Computed values

1. ThRu2B2C (I4/mmm): DFT-r2SCAN calculated VBM–CBM gap 0.0 eV
2. tungsten(VI) dioxydibromide (Cc, no. 9): r2SCAN+D4 net spin moment 0.0 μ_B/atom
3. KLi2Cu3N2 (C2, no. 5): DFT-r2SCAN net spin moment 0.0 μ_B/atom
4. Tl4SrHgS4 (R-3m): r2SCAN+rVV10 calculated VBM–CBM gap 0.8 eV
5. silver(I) tricyanomethanide (Cmcm, no. 63): DFT-r2SCAN optical permittivity ε_opt 2.57, lowest zone-center optical phonon frequency -13 1/cm, highest zone-centre vibrational frequency including the LO shift 2310 1/cm
6. SiSb (P4/nmm, no. 129): DFT-PBEsol formation energy from the elements 0.3 eV atom⁻¹
7. Ga2Sb2Te5 (R3m, no. 160): r2SCAN+rVV10 formation energy with respect to competing phases 15 meV/atom
8. lithium metaaluminate (P4/nmm, no. 129): r2SCAN, of the electrons alone birefringence Δn 0.019, real part of the refractive index 1.627; vs experimental value: LiAlO2 (orthorhombic, Pna21): refractive index 1.615 (at 589 nm, greatest principal value)
9. LiBeBO3 (P-1, no. 2): DFT-r2SCAN net spin moment 0.0 μ_B/atom
10. Pt2B (P63/mmc, no. 194): r2SCAN+rVV10 ω_p (maximum over directions) 6.28 eV, plasma frequency anisotropy (ω_p,max − ω_p,min) 0.68 eV
11. KZnGe (P4/nmm, no. 129): DFT-r2SCAN cell volume per atom 25 Å³/atom
12. CsCuO2 (Cmcm, no. 63): r2SCAN+rVV10 cell volume per atom 21 Å³/atom; vs experimental value: volume 21.59 Å³/atom (diffraction)
13. α-lanthanum disulphide (P21/c, no. 14): DFT-r2SCAN net spin moment 0.0 μ_B/atom
14. NaBa2Bi3 (I4mm, no. 107): r2SCAN+rVV10, for the best-conducting or the mean polarisation E_pl of the lowest plasmon mode (best-conducting or average polarization) 9.63 eV
15. Na5LuW4O16 (C2/m, no. 12): DFT-HSE06 calculated smallest direct band-gap energy E_g,dir 6.44 eV
16. LaAu (Cmcm, no. 63): DFT-r2SCAN intrinsic (phonon-limited) resistivity along the easy transport direction at 300 K 22.45 micro-ohm cm